Computed values

## Hf1 O4 Sn1 (P2/c)
DFT-PBE results
ΔH_f: -2.5 eV atom⁻¹

## (101̄0) Au1 Cu3 Sn4 surface (P3̄m1), t_film = 3.6 Å
MACE-MPA-0 (machine-learned potential) results
surface energy σ: 0.5 J/m²

## (0001) Al3 Ni2 surface (R3̄m), t_film = 9.9 Å
AM05 results
workfunction: 4.1 eV

## Ge3 N8 Si3 (Imm2), neutral nitrogen vacancy defect (VN) (site 3 of 4), 28 atoms/cell
DFT-PBE results
remark: doubtful
net spin magnetic moment per cell: 0.083 μ_B
largest on-site spin moment: 0.013 μ_B

## (101) Fe1 Zr2 surface (I4/mcm), t_film = 6.3 Å
DFT-PBEsol results
workfunction: 3.9 eV

## (100) Ag3 In1 surface (C2/m), t_film = 10.1 Å
DFT-PBE results
workfunction: 4.1 eV

## Co1 Ir3 Mn4 Si4 (Pm)
r2SCAN+rVV10 results
net spin moment: 1.2 μB/atom

## alpha-GeS, ultrathin sheet, 2-layer stack
HSE03 results
electron affinity (EA): 3.3 eV
observed: GeS (Pnma): electron affinity = 4.11 eV (photoemission ionisation energy minus band gap)

## Al4 As1 P2 Sb1 (R3m), silicon-for-antimony substitution (SiSb), sublattice concentration 1/4
DFT-PBE results
remark: doubtful: the moment doesn't fit the electron count, so bands are partly filled on this k-mesh
net spin magnetic moment per cell: 0.558 μ_B
largest on-site spin moment: 0.050 μ_B

## ilmenite-type MnNiO3 (R-3), neutral O interstitial, 40-atom cell, from the pure elements
r2SCAN+rVV10 results
remark: doubtful: it includes the strain energy of another functional's geometry
formation energy E_f: 2.8 eV

## Au1 Sn2 (Fm3̄m), neutral gold vacancy defect (VAu), 24 atoms/cell
DFT-PBEsol results
average outward relaxation of the first-neighbor shell around the defect: -0.152 Å
largest host-atom relaxation distance: 0.152 Å

## (100) FeB-type TiSi surface, t_film = 9.8 Å
DFT (r2SCAN) results
workfunction: 3.0 eV